DFT results

[PET-OMat-S (machine-learned potential)] trigonal AuNiGa₂ [P3m1]: enthalpy of formation = -0.04 eV per atom
[HSE06] rhombohedral CdMgSeTe [R3m]: enthalpy of formation = -0.95 eV per atom
[PBEsol] orthorhombic GaBPAs [Pmm2]: enthalpy of formation = -0.08 eV per atom
[PBEsol] orthorhombic Ta₃VRh₂ [Fmm2]: enthalpy of formation = -0.21 eV per atom
[optB88-vdW] rhombohedral MnCo₃ [R-3m] (remark: doubtful: it includes the strain energy of another functional's geometry): enthalpy of formation = 0.13 eV per atom
[PBEsol] rhombohedral Sc₃GaO₆ [R3]: enthalpy of formation = -3.19 eV per atom
[PBEsol] rhombohedral GdNi₄Ga₂Al [R-3m]: enthalpy of formation = -0.52 eV per atom
[HSE06] tetragonal Co₂Pd₂Mn [I4mm] (remark: doubtful: it includes the strain energy of another functional's geometry): enthalpy of formation = -0.21 eV per atom
[MS0] triclinic C₃₂H₃₄N₂O₂Se₂ [P-1] (remark: doubtful: it includes the strain energy of another functional's geometry): enthalpy of formation = -0.16 eV per atom
[r2SCAN+D4] hexagonal TlGaSSe [P6₃mc] (remark: doubtful: it includes the strain energy of another functional's geometry): enthalpy of formation = -0.44 eV per atom
[PBEsol] Ti5Mo4Al [P4/mmm]: enthalpy of formation = -0.16 eV per atom
[r2SCAN] cubic Ca₈Pd [Fm-3m]: enthalpy of formation = -0.18 eV per atom
[HSE06] trigonal Sc₉In₃N₂ [P-3m1]: enthalpy of formation = -0.95 eV per atom
[r2SCAN] triclinic HfTa₂AlC₄ [P1], ordered, space group P1, 50% unlike pairs: enthalpy of formation = -0.62 eV per atom
[HSE06] Ba2WCuO6 [I4/mmm] (remark: doubtful: it includes the strain energy of another functional's geometry): enthalpy of formation = -2.35 eV per atom
[PBEsol] orthorhombic RbAlS₂ [Ama2]: enthalpy of formation = -1.29 eV per atom
[rVV10] rhombohedral SbSe₂ [R-3m] (remark: doubtful: it relaxed to a cell whose proportions differ from the given one's by over 8%): enthalpy of formation = -0.12 eV per atom
[PET-OMAD-S (machine-learned potential)] orthorhombic IrGe [Pnma]: enthalpy of formation = -0.34 eV per atom [measured: formation enthalpy -66.2 kJ/mol (by direct synthesis calorimetry)]
[r2SCAN] CsUAuS3 [Cmcm] (remark: doubtful: the cell isn't fully relaxed): enthalpy of formation = -1.40 eV per atom
[SCAN+rVV10] trigonal Ga₆TeSe₂S₃ [P3m1] (remark: doubtful: it includes the strain energy of another functional's geometry): enthalpy of formation = -0.60 eV per atom
[r2SCAN] rhombohedral Rh₂CoPtAl₄ [R-3m] (remark: doubtful): enthalpy of formation = -0.97 eV per atom
[MACE-MPA-0 (machine-learned potential)] trigonal HfNbSnS₆ [P-31c] (remark: doubtful: it includes the strain energy of another functional's geometry): enthalpy of formation = -0.93 eV per atom
[PBEsol] LiFeBr2I2 [C2]: enthalpy of formation = -0.80 eV per atom
[GAM] PtB2SiO6 [R-3]: enthalpy of formation = -1.47 eV per atom
[r2SCAN] CoAu5Ga2Bi2 [P3m1] (remark: doubtful: it includes the strain energy of another functional's geometry): enthalpy of formation = 0.09 eV per atom
[MS-PBEl] monoclinic Co₃PtSe₄S₄ [C2/m] (remark: doubtful: it includes the strain energy of another functional's geometry): enthalpy of formation = -0.28 eV per atom
[r2SCAN] tetragonal ZrTiN₂H₂ [P4mm]: enthalpy of formation = -0.96 eV per atom
[r2SCAN] tetragonal Pb₂ZnWO₆ (lead zinc tungstate) [I4/m]: enthalpy of formation = -1.81 eV per atom
[PBEsol] rhombohedral HfNb₃O₈ [R-3m]: enthalpy of formation = -2.68 eV per atom
[RPA@r2SCAN] tetragonal MgSc₂Ni [P4/mmm]: enthalpy of formation = -0.29 eV per atom
[rSCAN] orthorhombic Ca₄AgSnN₂ [Amm2] (remark: doubtful: it includes the strain energy of another functional's geometry): enthalpy of formation = -0.80 eV per atom
[SevenNet-l3i5 (machine-learned potential)] tetragonal CrRu₄ [I4/m]: enthalpy of formation = 0.07 eV per atom